Calculated properties

Crystal; Space group; Case; Theory; Remark; Calculated direct gap E_g,dir [eV]; lab value
ordered MoS1.5Se0.5; C2/m; two-dimensional (2D) nanosheet, 2 layers; rev-vdW-DF2; -; 1.491; -
SnGe5; Imm2; (010) surface, 18.5 Å film, hydrogen-capped; PBEsol; doubtful: the gap is so narrow that the bands may be crossed or inverted; 0.245; -
cubic caesium iodide; -; -; HSE06@PBE; -; 4.674; band gap 6.2 eV
ordered PbS0.25Se0.75 (110); P4/mmm; 12.1 Å film; PBEsol; doubtful: the k-points may have missed a band edge, or a crossing of bands; 1.006; -
tetradymite-type Bi2Se2Te; -; two-dimensional (2D) nanosheet, 1 layer; LDA; -; 1.260; bulk Bi2Se2Te (alloy, R-3m): band gap 0.25 eV (ARPES at 10-80 K)
3R-molybdenum(IV) selenide; -; two-dimensional (2D) nanosheet, 4 layers; PBE+D2; -; 1.332; bulk MoSe2 (2H, P63/mmc): smallest direct gap 1.6 eV
α-quartz GeO2; P3221; -; HSE06@PBE; -; 5.104; band gap 6.6 eV (hexagonal, quartz type)
MoSSe; P63mc; -; LDA; -; 1.655; -
CdAs; Pbca; -; PBE; doubtful: the gap is so narrow that the bands may be crossed or inverted; 0.390; -
indium mononitride (InN); -; (11-20)-oriented surface, 5.4 Å film; PBE+D3(BJ); -; 0.371; bulk InN (P63mc): band gap 0.7 eV (300 K, direct)
Ga3PAs2; Imm2; (100) surface, 3.9 Å film; r2SCAN; -; 2.158; -
zircon-type hafnium(IV) silicate (110); -; 9.4 Å film; r2SCAN; -; 4.923; -
AlGaS3 (100); C2/m; 15.1 Å film; revPBE; -; 1.161; -
WZ aluminium arsenide (11-20); -; 4.0 Å film; r2SCAN+D3(BJ); -; 2.435; bulk AlAs (zincblende, F-43m): smallest direct gap 3.1 eV (low temperature)
Bi3SbTe6; Cm; sheet, 2 layers; PBE+D3(BJ); -; 0.532; -
BiSbTe3; P2/m; sheet, 2 layers; PBE0@PBE; -; 1.210; -
MgZn4Te5; R3m; (11-20) surface, 4.3 Å film; PBEsol; -; 2.136; -
TiGe2O6 (001); C2; 5.9 Å film; PBE+U; -; 2.924; -
hafnium(IV) oxide (HfO2); -; (001) thin film, about 10 Å thick; HSE06@PBE; -; 5.609; -
InBi2SbTe6; Cm; two-dimensional (2D) nanosheet, 2 layers; PBE+D3; -; 0.554; -
CdHgZnS3; P3m1; -; HSE06@PBE; -; 1.367; -
W2Te3S; Cm; sheet, 2 layers; HSE06@PBE; -; 1.421; -
ordered Hf0.5Zr0.5C (10-10); R-3m; 3.8 Å film; PBEsol; -; 0.493; -
ordered Hf0.5Zr0.5S2; C2/m; two-dimensional (2D) nanosheet, 2 layers; PBE+D3(BJ); -; 1.040; -
Te2GeO6 (010); P21/c; 13.8 Å film; revPBE+D3(BJ); -; 2.529; -
hexagonal lutetium sesquioxide; -; -; WC; -; 3.749; Lu2O3 (cubic, Ia-3): band gap 5.8 eV
ordered Sc0.6Al0.4N (100); C2/m; 8.8 Å film; PBEsol; -; 0.953; -
cadmium diphosphide (CdP2); Pna21; (010)-oriented surface, 8.2 Å film; PBE+D3(BJ); -; 0.911; bulk CdP2 (P43212): band gap 2.02 eV (single crystal, 293 K)
hexagonal Na3Sb; P63/mmc; (0001) surface, 14.3 Å film; HSE06@PBE; -; 1.081; Na3Sb (hexagonal, Na3As type, P63/mmc): band gap 1.1 eV (n-type)
xenotime yttrium(III) phosphate (110); I41/amd; 9.7 Å film; r2SCAN+rVV10; -; 5.383; bulk YPO4 (I41/amd): optical gap 8.55 eV (powder, 7 K, exciton peak in VUV luminescence excitation spectrum)
6H-cadmium diiodide; P-3m1; two-dimensional (2D) nanosheet, 4 layers; HSE06+D3(BJ); -; 3.338; CdI2 (P63mc): smallest direct gap 3.8 eV (at an unstated temperature, by optical reflectivity, on a single crystal)
α-PbO2-type tin(IV) oxide (100); Pbcn; 7.2 Å film; PBEsol; -; 1.179; SnO2 (Pbcn): band gap 3.79 eV (film, (100) face, optical transmittance)